Calculated properties

Formula	Symmetry	Case	Theory	Remark	Result	experimental value
AuLi2AsS4	P-42m	-	PET-OMat-S (machine-learned potential)	-	volume 21 Å³ per atom	-
TaNbC2	P-6	-0.8% biaxial strain in the (0001) plane	PBEsol	-	strain normal to the (0001) plane 0.648 %	-
CdZn3Se2Te2	Pm	-	r2SCAN	-	mean distance from the Cd site to its 4 nearest neighbours 2.755 Å	-
GaAlAsSb	P3m1	-	PBEsol	-	lowest optical phonon at the zone centre (negative if imaginary) 50.97 cm⁻¹	-
rock-salt BaS	Fm-3m	+2% uniaxial strain along [110]	PW91	-	volume 34 Å³ per atom	unstrained BaS (Fm-3m): volume = 32.58 Å³/atom (diffraction)
CaCu2O2	I41/amd	at 10 GPa	PBE	-	volume 12 Å³ per atom	-
Zr4Cu4HgGe	Cmmm	-	PBEsol	-	density of states within about 0.2 eV of the Fermi level 0.777 states/eV per atom	-
MgS	F-43m	-	PBEsol	-	Poisson's ratio (Hill average) 0.359; longitudinal speed of sound in a polycrystal 6.313 km/s; transverse speed of sound in a polycrystal 2.964 km/s; elastic Debye temperature 351.7 K	-
alpha-caesium tin iodide	Pm-3m	+1% uniaxial strain along [001]	SevenNet-l3i5 (machine-learned potential)	-	volume 50 Å³ per atom	unstrained CsSnI3 (Pnma): volume = 43.59 Å³/atom (300 K, diffraction)
Ga3PAs2	Pmm2	+2% biaxial strain in the (100) plane	HSE06@PBE	-	calculated band gap 1.3 eV	-
thallium monoiodide	-	2D form, +0.5% biaxial strain in its plane	WC	-	hole mass (harmonic mean over directions) 0.349 m_e	-
WGeSi	I4mm	+1% biaxial strain in the (001) plane	PET-OMat-S (machine-learned potential)	-	energy relative to the unstrained cell 3.773 meV/atom; mean in-plane stress, positive in tension 4.034 GPa	-
3R-copper indium oxide	-	+1.5% biaxial strain in the (11-20) plane	PET-OMAD-S (machine-learned potential)	without LO-TO splitting	top optical phonon 625 cm⁻¹	unstrained CuInO2 (3-layer polytype, R-3m): highest zone-centre phonon = 678 cm⁻¹ (powder, Raman)
iron monoantimonide	Cmcm	-2.4% biaxial strain in the (001) plane	PBEsol	-	lattice constant a 3.870 Å; lattice constant b 6.648 Å; lattice constant c 5.077 Å; density 9.031 g/cm³; mean distance to the nearest neighbour 2.550 Å; shortest distance from Fe to its first shell of neighbours 2.538 Å	unstrained FeSb (hexagonal, P63/mmc): density = 8.05 g/cm³ (X-ray diffraction)
Ga2TeSe	R3m	-	rev-vdW-DF2	-	calculated smallest direct gap 0.295 eV	GaTe0.5Se0.5 (alloy, monoclinic, C2/m): band gap = 1.8 eV (nanostructure, photoluminescence)
Co5Pd	Amm2	-	PBEsol	-	energy of formation 0.1 eV per atom	-